DFT results

zinc-blende GaAs [F-43m] / PET-MAD-S 1.6 (machine-learned potential) / atomic volume 22.8 Å³/atom [expt.: volume 22.59 Å³/atom (diffraction)]
In5GaBi6 [P-4m2], -1.5% biaxial strain in the (100) plane / PBEsol / atomic volume 28.1 Å³/atom
orthorhombic SnGe₄Si [Imm2] / PBE / atomic volume 25.4 Å³/atom
trigonal ordered Mg₀.₂₅Zn₀.₇₅O [P3m1], -1% biaxial strain parallel to (0001) / r2SCAN / atomic volume 11.7 Å³/atom
cubic K₂SiF₆ / PBE+D3 / atomic volume 15.0 Å³/atom [expt.: volume 14.95 Å³/atom (298 K, diffraction)]
trigonal beryllium cadmium mercury selenide (BeCdHgSe₃) [P3m1] / r2SCAN / atomic volume 24.9 Å³/atom
orthorhombic Co-Al compound CoAl₇ [Pmmm] / MEAM (force field) / atomic volume 15.2 Å³/atom
orthorhombic ordered GeZr₀.₅Hf₀.₅O₃ [Pmm2] / SevenNet-0 (machine-learned potential) / atomic volume 14.2 Å³/atom
AgBeAs [P63/mmc] / revPBE / atomic volume 17.5 Å³/atom
rhombohedral gallium tin phosphide (GaSnP₂) [R-3m], at 7.5 GPa / r2SCAN / atomic volume 17.6 Å³/atom
monoclinic ordered CdS₀.₇₅Se₀.₂₅ [Cm], at 6 GPa / PBE / atomic volume 24.6 Å³/atom
monoclinic Ti-W compound TiW₄ [C2/m], uniaxially strained by -0.75% along [010] / PBE / atomic volume 16.0 Å³/atom
orthorhombic ruthenium niobium oxide (RuNbO₄) [Cmmm], +2% biaxial strain parallel to (001) / PBE / atomic volume 11.6 Å³/atom
rhombohedral Fe-Pt compound Fe₂Pt₃ [R-3m], moments aligned ferromagnetically / LDA (remark: doubtful) / atomic volume 12.9 Å³/atom
tetragonal ordered Hf₀.₂₅Zr₀.₇₅O₂ [P-4m2], +1% biaxial strain parallel to (001) / PET-OMat-S (machine-learned potential) / atomic volume 11.7 Å³/atom
ScTaC2 [R-3m], -0.8% biaxial strain in the (0001) plane / PBEsol / atomic volume 11.3 Å³/atom